{"compound": "WMoSe4", "system": "sheet, +2% biaxial strain in its plane", "method": "r²SCAN", "average electron effective mass [m₀]": 0.37}
{"compound": "AgIn", "space_group": "P4/mmm", "method": "PET-OMat-S (machine-learned potential)", "remark": "without LO-TO splitting", "highest-frequency Γ mode without LO–TO splitting [cm^-1]": 118}
{"compound": "NiPt₂TiSi₄", "space_group": "Pm", "method": "BLYP", "remark": "doubtful: it includes the strain energy of another functional's geometry", "E_f [eV/atom]": -0.4}
{"compound": "cubic HfO2", "space_group": "Fm-3m", "experimental value": "HfO2 (phase not stated): formation enthalpy -1136 kJ/mol", "method": "LAK", "remark": "doubtful: it includes the strain energy of another functional's geometry", "E_f [eV/atom]": -3.8}
{"compound": "Cu2TaNbO6", "space_group": "R3", "system": "at 6 GPa", "method": "PBEsol", "average electron effective mass [m₀]": 0.54}
{"compound": "ZnMgSi₂O₆", "space_group": "C2/c", "system": "shear strain of +0.75% between the [100] and [010] directions", "method": "PBEsol", "energy difference ΔE with respect to the unstrained lattice [meV/atom]": 0.122, "shear stress σ_s [GPa]": 0.460}
{"compound": "ZnTe", "system": "-0.5% biaxial strain parallel to (001)", "method": "PBE", "energy difference ΔE with respect to the unstrained lattice [meV/atom]": 0.325, "mean in-plane normal stress in the tension-positive convention [GPa]": -0.300}
{"compound": "bct Sn", "space_group": "I4/mmm", "system": "starting from the Immm structure", "method": "GFN1-xTB (tight binding)", "energy referenced to the white-tin (A5) structure [meV/atom]": -495.3}
{"compound": "BaMgGe", "space_group": "F-43m", "experimental value": "BaMgGe (P4/nmm): volume 28.42 Å³/atom (diffraction)", "method": "LDA", "V/N [Å3/atom]": 31}
{"compound": "CuAuRb₂O₂", "space_group": "C2/m", "method": "PBE+U+D4", "remark": "without LO-TO splitting", "highest-frequency Γ mode without LO–TO splitting [cm^-1]": 558}
{"compound": "Ga₂InP₂Sb", "space_group": "P3m1", "method": "PET-MAD-S 1.6 (machine-learned potential)", "E_f [eV/atom]": -0.3}
{"compound": "antifluorite Li₂Se", "experimental value": "volume 18.05 Å³/atom (diffraction)", "method": "PBEsol", "V/N [Å3/atom]": 18}